Computed values

CoNi3Si8 (Pmmm) by DFT-PBE (remark: doubtful) => electronic density of states near the Fermi level (within about 0.4 eV) 0.211 states/eV per atom
TiAl2BaO6 (I-42m) by PBEsol+U => cell volume per atom 11 A^3/atom
BaSi (barium monosilicide) (Cmcm) by DFT-PBEsol => DOS at the Fermi level 0.377 states/eV per atom
CoNbS4, sheet by hybrid DFT (HSE06) => theoretical VBM–CBM gap 1.2 eV
GaFe2Sb (P2_1) by DFT-PBE => cell volume per atom 15 A^3/atom
Zn5MgO6 (C222), +3% [001] uniaxial strain by SevenNet-0 (machine-learned potential) => cell volume per atom 12 A^3/atom
ZrSiO4 (zirconium orthosilicate) (Cmmm), lattice parameters set to GeSiO4 values by hybrid DFT (HSE06) => theoretical minimum direct band gap 2.881 eV
alpha-zirconium monosilicide (Pnma) by DFT-PBEsol => cell volume per atom 17 A^3/atom [measured: volume = 17.41 Å³/atom (diffraction)]
MoO3 (molybdic oxide) (Pm-3m) by PET-MAD-S 1.6 (machine-learned potential) (remark: without LO-TO splitting) => highest phonon wavenumber at q = 0 (without LO–TO splitting) 526 cm^-1 [measured: MoO3 (Pnma): highest zone-centre phonon = 1004 cm⁻¹ (298 K, b_u Mo-O1 stretch, infrared spectroscopy)]
SrTa4V2O16 (Amm2) by PBE+U => cell volume per atom 13 A^3/atom
B1 scandium monosulfide by DFT-PBEsol => ΔE_f -2.0 eV per atom [measured: formation enthalpy = -413 kJ/mol (NaCl type, 298 K)]
Pt3Ni6TaTi2 (Pmm2) by PET-OMat-S (machine-learned potential) => ΔE_f -0.5 eV per atom
ZnSO4 (Pnma) by MACE-MPA-0 (machine-learned potential) => ΔE_f -1.6 eV per atom [measured: formation enthalpy = -980 kJ/mol (orthorhombic)]
wurtzite AlSb (P63mc), +1.6% biaxial strain in the (0001) plane by GW (G₀W₀@PBE) => theoretical VBM–CBM gap 1.2 eV [measured: unstrained AlSb (phase not stated): band gap = 1.6 eV (indirect, conduction minimum near X)]
NbP (niobium phosphide) (I4_1md), +3% [001] uniaxial strain by PET-MAD-S 1.6 (machine-learned potential) => lowest zone-center optical phonon frequency (negative if imaginary) 171.4 cm^-1
ordered CdS0.5Te0.5 (P3m1) by DFT (r2SCAN) => crystal density 5.288 g/cm³, nearest-neighbor distance averaged over all atoms 2.647 angstrom, length of lattice vector a 4.406 angstrom, lattice parameter c 14.37 angstrom, mean distance between the cadmium site and the 4 closest atoms 2.703 angstrom
AlBP2 (P3m1) by PBE+D3 => cell volume per atom 16 A^3/atom
ordered Ga0.25Al0.75P0.25As0.75 (Pm) by DFT-PBEsol => cell volume per atom 22 A^3/atom
beta-tin(IV) nitride by PET-OMat-S+D3(BJ) (machine-learned potential) => C44 9.45 GPa
MgZnSe2 (P3m1), +1.6% biaxial strain in the (0001) plane by HSE06@PBE => theoretical minimum direct band gap 2.487 eV
ZnHgCdSe3 (Imm2) by DFT-PBEsol => ΔE_f -0.5 eV per atom
AlAs (R-3m) by SCAN => cell volume per atom 18 A^3/atom [measured: AlAs (F-43m): volume = 22.67 Å³/atom (diffraction)]
CdCl2 (R-3m), -2% uniaxial strain along [11-20] by DFT (LDA) => strain energy E_s 1.697 meV/atom, uniaxial stress (tension positive) -1.044 GPa
Ga7P5As2 (R3m), (10-10) biaxial strain, ε = -1.5% by hybrid DFT (HSE06) => theoretical minimum direct band gap 1.882 eV